1. trigonal CaMn₂Bi₂ (P3̄m1): r²SCAN+rVV10 maximum local magnetic moment 4.31 μ_B, net magnetization 0.00 T, energy change from FM to the most stable non-FM ordering -216 meV per magnetic atom [observed: ordered moment = 3.85 μB (trigonal CaAl2Si2-type, for Mn, neutron diffraction)]
2. Nb5Se2S2 (C2/m): r²SCAN enthalpy of formation -0.92 eV/atom
3. hexagonal BaGaSi (P6̄m2): r²SCAN hyperbolic bandwidth 0.20 eV, chroma C* 8, L* colour parameter 70, color coordinate a* -5, CIELAB b* 6, minimum principal-axis plasma energy ħω_p,min 2.25 eV
4. orthorhombic mercury diiodide (HgI₂) (Pna2₁): r²SCAN+rVV10 magnetic moment per atom 0.00 μ_B/atom
5. hexagonal Os₃SiTe₃ (P6₃/m), element: Te: a learned potential, harmonic, on a structure that the potential relaxed and DFT didn't lowest Γ-point optical phonon frequency from a machine-learned potential (negative if imaginary) 31 cm-1, highest Γ-point phonon frequency without LO-TO splitting (machine-learning potential) 429 cm-1, lowest phonon frequency at cell-doubling wavevectors from a machine-learning potential (negative if imaginary) -15 cm-1, wavenumber of the largest imaginary mode from a machine-learned force field (written as negative, 0 if absent) -15 cm-1, maximum phonon frequency (machine-learning potential) 429 cm-1
6. orthorhombic lutetium monogermanide (LuGe) (Cmcm): r²SCAN enthalpy of formation -0.88 eV/atom
7. BaNi2Ge2 (I4/mmm): r²SCAN solar absorptance of a flat surface 46 %, LSPR quality factor −ε′/ε″ (λ = 532 nm) 0.04, power reflection coefficient at 532 nm 39 %, T_vis (daylight, 10 nm thick film) 47 %, difference in reflectivity between polarization directions at a wavelength of 532 nm 18 points
8. AlB2-type titanium diboride: PBEsol PBEsol temperature derivative of pressure at constant volume and 300 K 3.70 MPa/K, magnitude of the PBEsol mean coefficient of linear thermal expansion α_L at 300 K 4.8 10⁻⁶/K